Calculated properties

formula	space group	case	theory	remark	result	experimental value
BiSbSeTe2	Cm, no. 8	-	r²SCAN+D3(BJ)	-	lattice parameter a 20.50 Å; cell length b 4.254 Å; unit-cell edge length c 7.363 Å; theoretical density 6.931 g cm⁻³; avg. NN distance rNN 2.971 Å; conventional unit-cell parameter β 97.17 deg	-
Hf3N6TiZr2	Cm, no. 8	-	RPBE	doubtful: it includes the strain energy of another functional's geometry	formation enthalpy -1.7 eV per atom	-
AlIn2Sb3	I-4m2, no. 119	-	PET-OMat-S (machine-learned potential)	without LO-TO splitting	highest Γ-point phonon frequency 293 1/cm	-
CdS3SeZn3	P3m1, no. 156	-	GLLB-SC	-	electron effective mass m* 0.17 m₀	-
PbCl2-type CdF2	-	constrained to the CaF2 lattice	PBE	-	lowest zone-center optical phonon frequency (negative if imaginary) 41.73 1/cm; average electronic part of the relative permittivity 3.080; static refractive index n(0) averaged over directions 1.755	unstrained CdF2 (Fm-3m): electronic permittivity 2.4, refractive index 1.56 (at 589 nm, 298 K)
CoRu	Pm-3m, no. 221	-	PBE	-	DOS within ~0.2 eV of EF 1.654 states/eV per atom; average Fermi velocity 3.240 10⁵ m/s; spin polarization near the Fermi level -50.74 %; largest local magnetic moment (spin contribution) 1.316 Bohr magnetons	-
AsIn5N2P2	Cm, no. 8	-	r2SCAN	-	theoretical density 5.685 g cm⁻³; avg. NN distance rNN 2.304 Å; lattice parameter a 20.56 Å; cell length b 3.932 Å; unit-cell edge length c 5.544 Å; conventional unit-cell parameter β 105.6 deg	-
pyrochlore Lu2O7Ti2	-	-	PBEsol	-	formation enthalpy -3.4 eV per atom	-